Li3GaN2 (Ia-3): calculated and measured properties

Lattice constant a. Measurements give 9.592 Å (fluorite-derived) and 9.613 Å (cubic). Calculations give 9.559 Å with r2SCAN.

Band gap. Experiment gives 4.15 eV (optical gap, Li3AlN2 type, 298 K, optical absorbance and photoacoustic). Calculations give 3.07 eV with r²SCAN+D3(BJ), 3.07 eV with r2SCAN, 2.53 eV with PBEsol, 2.45 eV with SG4, 2.54 eV with PBEsol+D3(BJ), 2.58 eV with WC, 4.51 eV with DD-RSH-CAM+SOC and 3.76 eV with HSE06.

Volume. Measurements give 9.20 Å³/atom (diffraction). Calculations give 9.371 Å³/atom with PET-OMat-S (machine-learned potential), 9.092 Å³/atom with PBEsol, 9.1 Å³/atom with r2SCAN and 9.05 Å³/atom with HSE06.

Density. In the lab it is 3.35 g/cm³ (cubic, experimental, not X-ray density). Calculations give 3.61 g/cm³ with r2SCAN and 3.63 g/cm³ with HSE06.